{"formula": "C15 LuAl2", "xc": "OFR2", "unit-cell parameter a [Å]": 7.667, "experimental value": "a = 7.742 Å (powder XRD)"}
{"formula": "AlB2-type manganese diboride", "xc": "optB86b-vdW", "unit-cell parameter a [Å]": 2.993, "c-axis length [Å]": 2.943, "experimental value": "a = 3.009, c = 3.037 Å (hexagonal)"}
{"formula": "pyrite-type rhodium diselenide", "sg": "Pa-3", "xc": "LDA", "unit-cell parameter a [Å]": 5.948, "experimental value": "a = 6.002 Å (pyrite)"}
{"formula": "NaSb", "sg": "P21/c", "xc": "B3LYP", "unit-cell parameter a [Å]": 6.924, "b-axis length [Å]": 6.394, "c-axis length [Å]": 12.761, "beta [degrees]": 117.53, "experimental value": "a = 6.8, b = 6.34, c = 12.48 Å (experimental cell quoted from Crystal Structures 1, on the paper's own axes)"}
{"formula": "caesium manganese bromide (CsMnBr3)", "sg": "P63/mmc", "xc": "LDA", "unit-cell parameter a [Å]": 7.334, "c-axis length [Å]": 6.141, "experimental value": "a = 7.618, c = 6.519 Å (powder X-ray diffraction)"}
{"formula": "Hf2Au", "sg": "I4/mmm", "xc": "vdW-DF-cx", "unit-cell parameter a [Å]": 3.210, "c-axis length [Å]": 11.542, "experimental value": "a = 3.231, c = 11.606 Å (C11b)"}
{"formula": "molybdenum(III) bromide (MoBr3)", "sg": "Pmmn", "xc": "SCAN", "unit-cell parameter a [Å]": 6.194, "b-axis length [Å]": 11.704, "c-axis length [Å]": 6.755, "experimental value": "a = 6.06, b = 11.423, c = 6.595 Å (diffraction, on the paper's own axes)"}
{"formula": "B1 lithium chloride", "xc": "BEEF-vdW", "unit-cell parameter a [Å]": 5.149, "experimental value": "a = 5.13 Å (rock-salt (B1), 298 K)"}
{"formula": "rock-salt CoO", "sg": "Fm-3m", "xc": "r²SCAN+D3", "remark": "D3 may have made this false", "unit-cell parameter a [Å]": 4.253, "experimental value": "a = 4.26 Å (298 K)"}
{"formula": "rock-salt SnTe", "sg": "Fm-3m", "xc": "vdW-DF2", "unit-cell parameter a [Å]": 6.672, "experimental value": "a = 6.313 Å (fcc, 298 K)"}
{"formula": "LiFePO4", "sg": "Pnma", "xc": "PBE0", "unit-cell parameter a [Å]": 10.338, "b-axis length [Å]": 6.002, "c-axis length [Å]": 4.688, "experimental value": "a = 10.336, b = 6.007, c = 4.695 Å (powder X-ray diffraction, on the paper's own axes)"}
{"formula": "RbPb2Br5", "sg": "I4/mcm", "xc": "r²SCANh", "unit-cell parameter a [Å]": 8.470, "c-axis length [Å]": 14.836, "experimental value": "a = 8.445, c = 14.593 Å (tetragonal (NH4)Pb2Br5 type, 300 K, synchrotron X-ray powder diffraction)"}
{"formula": "rocksalt europium monotelluride", "xc": "r²SCAN", "unit-cell parameter a [Å]": 6.547, "experimental value": "a = 6.603 Å (NaCl type)"}
{"formula": "disilver chromate (Ag2CrO4)", "sg": "Pnma", "xc": "r²SCAN", "unit-cell parameter a [Å]": 10.002, "b-axis length [Å]": 6.940, "c-axis length [Å]": 5.505, "experimental value": "a = 10.063, b = 7.029, c = 5.54 Å (on the paper's own axes)"}
{"formula": "KBiSe2", "sg": "R-3m", "xc": "vdW-DF2", "unit-cell parameter a [Å]": 4.437, "c-axis length [Å]": 23.370, "experimental value": "a = 4.264, c = 23.029 Å (298 K, synchrotron powder diffraction)"}
{"formula": "tetragonal CsAuI3 perovskite", "sg": "I4/mmm", "xc": "revPBE", "unit-cell parameter a [Å]": 8.849, "c-axis length [Å]": 13.215, "experimental value": "a = 8.285, c = 12.085 Å (tetragonal distorted perovskite, single crystal, 298 K, single-crystal X-ray diffraction)"}
{"formula": "pyrite-type osmium(IV) sulfide", "sg": "Pa-3", "xc": "r²SCAN", "unit-cell parameter a [Å]": 5.640, "experimental value": "a = 5.63 Å (C2 (pyrite type), diffraction)"}
{"formula": "B2 LuIr", "sg": "Pm-3m", "xc": "r²SCAN0", "unit-cell parameter a [Å]": 3.333, "experimental value": "a = 3.33 Å (diffraction)"}
{"formula": "A15 Cr3Ga", "xc": "LAK", "unit-cell parameter a [Å]": 4.941, "experimental value": "a = 4.652 Å"}
{"formula": "312 MAX phase Ti3GeC2", "xc": "BEEF-vdW", "unit-cell parameter a [Å]": 3.098, "c-axis length [Å]": 17.887, "experimental value": "a = 3.077, c = 17.76 Å (Ti3SiC2 type)"}
{"formula": "orthorhombic silicon(IV) sulfide", "xc": "r²SCAN0", "unit-cell parameter a [Å]": 5.809, "b-axis length [Å]": 9.921, "c-axis length [Å]": 5.529, "experimental value": "a = 5.564 Å (structure determination, on the paper's own axes)"}
{"formula": "ferroelectric tin hexathiohypodiphosphate", "xc": "r²SCANh", "unit-cell parameter a [Å]": 6.586, "b-axis length [Å]": 7.585, "c-axis length [Å]": 11.959, "beta [degrees]": 123.93, "experimental value": "a = 9.378, b = 7.488, c = 6.513 Å (ferroelectric monoclinic Pn, Pn setting, x-ray diffraction, on the paper's own axes)"}
{"formula": "CsCl-type thallium monoiodide", "sg": "Pm-3m", "xc": "vdW-DF2", "unit-cell parameter a [Å]": 4.411, "experimental value": "a = 4.2 Å (cP2)"}
{"formula": "stannic fluoride (SnF4)", "sg": "I4/mmm", "xc": "HSEsol", "unit-cell parameter a [Å]": 4.054, "c-axis length [Å]": 8.014, "experimental value": "a = 4.048, c = 7.93 Å (SnF4 type)"}
{"formula": "indium(II) telluride (InTe)", "sg": "Fm-3m", "xc": "HSEsol", "unit-cell parameter a [Å]": 6.148, "experimental value": "a = 6.154 Å"}
{"formula": "orthorhombic praseodymium scandium oxide", "xc": "optB88-vdW", "unit-cell parameter a [Å]": 5.827, "b-axis length [Å]": 8.063, "c-axis length [Å]": 5.626, "experimental value": "a = 5.78, b = 8.024, c = 5.607 Å (orthorhombic perovskite, Pnma setting, powder X-ray diffraction, on the paper's own axes)"}
{"formula": "hexagonal tantalum disilicide", "xc": "HSEsol", "unit-cell parameter a [Å]": 4.747, "c-axis length [Å]": 6.527, "experimental value": "a = 4.782, c = 6.569 Å (CrSi2 type, hexagonal)"}
{"formula": "T′-phase neodymium copper oxide", "xc": "vdW-DF3-opt2", "unit-cell parameter a [Å]": 3.949, "c-axis length [Å]": 12.217, "experimental value": "a = 3.944, c = 12.169 Å (tetragonal T' structure, single crystal, neutron diffraction)"}
{"formula": "SrCd2Sb2", "sg": "P-3m1", "xc": "HSE06", "unit-cell parameter a [Å]": 4.753, "c-axis length [Å]": 7.871, "experimental value": "a = 4.709, c = 7.822 Å (diffraction)"}
{"formula": "SrCrO4", "sg": "P21/c", "xc": "PBE", "unit-cell parameter a [Å]": 6.819, "b-axis length [Å]": 7.492, "c-axis length [Å]": 8.688, "beta [degrees]": 126.14, "experimental value": "a = 7.065, b = 7.376, c = 6.741 Å (monazite-type, P21/n setting, powder XRD, on the paper's own axes)"}
{"formula": "ytterbium (Yb)", "sg": "Fm-3m", "xc": "RPBE", "unit-cell parameter a [Å]": 5.364, "experimental value": "a = 5.46 Å (fcc, 298 K)"}
{"formula": "rutile chromium(IV) oxide", "xc": "r²SCAN0", "unit-cell parameter a [Å]": 4.346, "c-axis length [Å]": 2.920, "experimental value": "a = 4.423, c = 2.918 Å (rutile, powder XRD)"}